Simulation summary

FeB-type lanthanum monosilicide (2 GPa) was studied in DFT-PBEsol, where its lattice constant a equals 8.286 Å, its lattice constant b equals 3.925 Å, its lattice constant c equals 5.937 Å, its density equals 5.745 g/cm³, its mean distance to the nearest neighbour equals 2.778 Å and its shortest distance from La to its first shell of neighbours equals 3.087 Å. As measured, LaSi (Pnma) has a = 8.392, b = 3.999, c = 6.062 Å (X-ray diffraction, on the paper's own axes). As measured, LaSi (Pnma) at ambient pressure has a density of 5.43 g/cm³ (X-ray).
orthorhombic MgHgF₄ (space group Cmmm, #65) (+1.6% equibiaxial strain in (100), other strain components zero) was studied in CHGNet 0.3.0 (machine-learned potential), where its energy relative to the unstrained cell equals 3.804 meV/atom and its mean in-plane stress, positive in tension equals 2.417 GPa.
Within SevenNet-l3i5 (machine-learned potential), tetragonal niobium monophosphide (NbP) (space group I4₁md, #109) is found to have an elastic constant C44 of 100.1 GPa, a Poisson's ratio (Hill average) of 0.278, a longitudinal speed of sound in a polycrystal of 7.162 km/s, a transverse speed of sound in a polycrystal of 3.970 km/s and an elastic Debye temperature of 521.2 K. Experiment gives it a C44 of 109 GPa (tetragonal non-centrosymmetric, single crystal, 77 K, ultrasound pulse-echo).
orthorhombic ReCoP (space group Pnma, #62) was studied in DFT (LDA), where its density of states within about 0.4 eV of the Fermi level equals 0.818 states/eV per atom.
Within DFT (r2SCAN), tetragonal In₂PSb (space group P-4m2, #115) is found to have an energy of formation of -0.3 eV per atom.
Within DFT-PBE, Pt3Pd2Ni3Si4 (space group Pm) is found to have a volume of 14 Å³ per atom.
Within DFT-PBEsol, orthorhombic Al₃PAs₂ (space group Imm2, #44) (lattice fixed to that of Ga₃PAs₂) is found to have a transverse speed of sound in a polycrystal of 3.531 km/s and an elastic Debye temperature of 419.7 K.
Within GFN1-xTB (tight binding), indium monoarsenide (InAs) ((001) plane strained biaxially by -4.5%) is found to have a volume of 27 Å³ per atom. Measurements on unstrained InAs (F-43m) find a volume of 27.79 Å³/atom (diffraction).
Within DFT-PBEsol, a two-dimensional crystal of CuPbO₂ is found to have a density of states within about 0.2 eV of the Fermi level of 0.242 states/eV per atom.
Within hybrid DFT (HSE06), monoclinic SnSi₃S₈ (space group C2, #5) is found to have a theoretical band gap of 3.4 eV.
Within DFT (r2SCAN), Au4N3Br2Cl (space group C2) (-1.5% uniaxial strain along [100]) is found to have a lattice constant a of 11.28 Å, a lattice constant b of 5.288 Å, a lattice constant c of 8.149 Å, a density of 8.623 g/cm³, a mean distance to the nearest neighbour of 2.156 Å and a shortest distance from N to its first shell of neighbours of 1.998 Å.
ZrPtS2Se2 (space group C2/m) was studied in MACE-MPA-0 (machine-learned potential) (remark: doubtful: it includes the strain energy of another functional's geometry), where its energy of formation equals -0.8 eV per atom.
indium monophosphide (InP) (+2% equibiaxial strain in (001), other strain components zero) was studied in DFT-PBE, where its mean distance to the nearest neighbour equals 2.615 Å, its shortest distance from In to its first shell of neighbours equals 2.615 Å and its longest distance from In to its first shell of neighbours equals 2.615 Å.
hexagonal Ga₃V₃N₈ (space group P-6, #174) (-1.5% [0001] uniaxial strain) was studied in DFT-PBEsol, where its energy relative to the unstrained cell equals 2.215 meV/atom and its uniaxial stress, positive in tension equals -3.437 GPa.
monoclinic K₂PbSiTe₄ (space group C2/m, #12) ((001) plane strained biaxially by +1.5%) was studied in DFT-PBE, where its density of states within about 0.2 eV of the Fermi level equals 0.550 states/eV per atom, its energy relative to the unstrained cell equals 2.121 meV/atom and its mean in-plane stress, positive in tension equals 0.614 GPa.
rhombohedral InGa₄P₄Sb (space group R3m, #160) (-1% [0001] uniaxial strain) was studied in DFT-PBEsol, where its energy relative to the unstrained cell equals 0.990 meV/atom and its uniaxial stress, positive in tension equals -1.316 GPa.